Task: estimate the HSE06@PBE result for trigonal K2BiAsSnS6 [P3, trigonal] (ε_biax = +3% in the (0001) plane, all other strains zero).
Answer: calculated direct gap E_g,dir 1.962 eV

Q: What does r²SCAN give for tetragonal Ba3ZrTi2O9 [P4mm, tetragonal] (-0.5% strain applied along the [001] axis)?
A: The calculated bandgap energy is 2.20 eV.

Task: estimate the PBEsol result for hexagonal BaMnS3 [P6_3/mmc, hexagonal] (FM state).
Answer: calculated bandgap energy 0.00 eV

Task: estimate the PET-OMat-S (machine-learned potential) result for monoclinic RuPtAg2Al8 [C2, monoclinic] (remark: without LO-TO splitting).
Answer: highest phonon wavenumber at q = 0 (without LO–TO splitting) 318 cm-1

Q: What does r²SCAN give for hexagonal ordered Sn0.5Ge0.5 [P6_3mc, hexagonal]?
A: The cell volume per atom is 28.8 Å^3/atom.

Q: What does HSE06@PBE give for InGa2AlAs4 [Pm] (+2.4% uniaxial strain along [010])?
A: The calculated direct gap E_g,dir is 1.149 eV.

Task: estimate the PBE0@PBE result for HfSn2GeO8 [Pmmm] (+0.8% biaxial strain in the (100) plane).
Answer: calculated direct gap E_g,dir 3.677 eV

Task: estimate the r²SCAN result for rhombohedral PdGeO2 [R-3m, rhombohedral] (-1.2% biaxial strain parallel to (0001)).
Answer: calculated bandgap energy 0.00 eV

Task: estimate the WC result for FeCo9 [P-6m2] (at 1.5 GPa).
Answer: average DOS within approximately ±0.2 eV of the Fermi level 0.970 states/eV per atom, spin polarisation near the Fermi level -55.24 % and highest spin moment of any atom 2.212 μ_B

Q: What does revPBE give for monoclinic CoNiGeSi [P2_1, monoclinic] (+2% biaxial strain parallel to (001))?
A: The average DOS within approximately ±0.2 eV of the Fermi level is 0.515 states/eV per atom.

Q: What does MACE-MPA-0 (machine-learned potential) give for tetragonal Sn2ZrTiO6 [P4mm, tetragonal] (remark: doubtful: it relaxed to a cell whose proportions differ from the given one's by over 8%)?
A: The formation energy per atom is -2.48 eV per atom.

Q: What does PBE+D4 give for cubic MgO (magnesium oxide) [Fm-3m, cubic]?
A: The calculated direct gap E_g,dir is 4.390 eV.
When it is measured, the band gap is 7.8 eV (direct).

Q: What does LDA give for a free-standing 2D crystal of VS2 (vanadium disulfide) (in-plane strain: +0.8%, biaxial)?
A: The calculated bandgap energy is 0.00 eV.

Task: estimate the WC result for hexagonal Y4P2S3 [P-6m2, hexagonal].
Answer: calculated bandgap energy 0.00 eV

Q: What does PBE give for orthorhombic CSiO4 [C222_1, orthorhombic]?
A: The hole effective mass (harmonic mean over directions) is 2.001 m_e, the modulus of rigidity (Hill average) is 64.87 GPa, the modulus of elasticity (Hill average) is 139.4 GPa and the highest Γ-point phonon frequency of the simulation cell is 1178 cm-1.

Task: estimate the PBE+D3(BJ) result for trigonal ordered Ga0.5In0.5P [P3m1, trigonal].
Answer: cell volume per atom 23.1 Å^3/atom

Task: estimate the PBE+U result for orthorhombic Li4TlCrO4 [Fmm2, orthorhombic].
Answer: formation energy per atom -1.80 eV per atom

Task: estimate the PBEsol0 result for gray arsenic [R-3m, rhombohedral] (-2.4% strain applied along the [1-100] axis).
Answer: calculated bandgap energy 0.00 eV
As measured, unstrained As (amorphous) has a band gap of 1.18 eV (300 K).

Q: What does PBEsol give for orthorhombic CdSnHg2Se4 [Pmmm, orthorhombic] (-4.5% biaxial strain parallel to (001))?
A: The strain energy per atom is 31.96 meV/atom and the average of the two in-plane principal stresses (tension taken as positive) is -4.879 GPa.

Task: estimate the LAK result for zinc-blende aluminum arsenide.
Answer: cell volume per atom 23.5 Å^3/atom
As measured, it has a volume of 22.67 Å³/atom (diffraction).

Task: estimate the PBE result for hexagonal MgGa2SiO6 [P-6m2, hexagonal] (3 GPa).
Answer: lattice parameter a 3.172 Å, c-axis lattice parameter 11.66 Å, theoretical density 4.704 g cm⁻³ and average nearest-neighbor distance 1.826 Å

Task: estimate the PBE result for w-BN [P63mc] (-1.2% biaxial strain in the (0001) plane).
Answer: strain energy per atom 6.464 meV/atom and average of the two in-plane principal stresses (tension taken as positive) -13.35 GPa

Q: What does LDA give for tetragonal SnZnO2 [P4mm, tetragonal]?
A: The calculated direct gap E_g,dir is 1.875 eV.

Task: estimate the PBEsol result for trigonal BiSbTe [P3m1, trigonal] (+1.5% strain applied along the [1-100] axis) (remark: doubtful).
Answer: strain energy per atom 0.705 meV/atom

Q: What does PBEsol give for rhombohedral NbSiC2 [R3m, rhombohedral] (+1.5% strain applied along the [1-100] axis)?
A: The calculated bandgap energy is 0.00 eV.

Task: estimate the PBE result for Si3C2Ge [Cmc21] (at 8 GPa) (remark: doubtful).
Answer: average DOS within approximately ±0.4 eV of the Fermi level 0.209 states/eV per atom

Q: What does MACE-MPA-0 (machine-learned potential) give for hexagonal RbScSiO4 [P6_3, hexagonal]?
A: The modulus of rigidity (Hill average) is 22.88 GPa, the modulus of elasticity (Hill average) is 57.21 GPa, the C11 is 67.76 GPa, the C12 is 23.00 GPa, the C13 is 18.17 GPa and the C33 is 91.08 GPa.

Task: estimate the r²SCAN result for alpha-quartz silica.
Answer: calculated bandgap energy 6.39 eV
As measured, it has a band gap of 9.0 eV (quartz, approximate).

Q: What does PET-OMat-S+D3(BJ) (machine-learned potential) give for monoclinic As2S3 (arsenic(III) sulfide) [C2/m, monoclinic]?
A: The cell volume per atom is 20.8 Å^3/atom.
In experiments on As2S3 (P21/c), the volume is 23.14 Å³/atom (diffraction).

Q: What does AM05 give for monoclinic Ag3Au3Sn2 [Pm, monoclinic]?
A: The average DOS within approximately ±0.2 eV of the Fermi level is 0.275 states/eV per atom.

Task: estimate the PET-OMat-S (machine-learned potential) result for trigonal Cs2BaZrS4 [P-3m1, trigonal].
Answer: incompressibility 26 GPa

Task: estimate the WC result for trigonal YLuO3 [P3m1, trigonal].
Answer: effective mass of electrons 0.79 m_e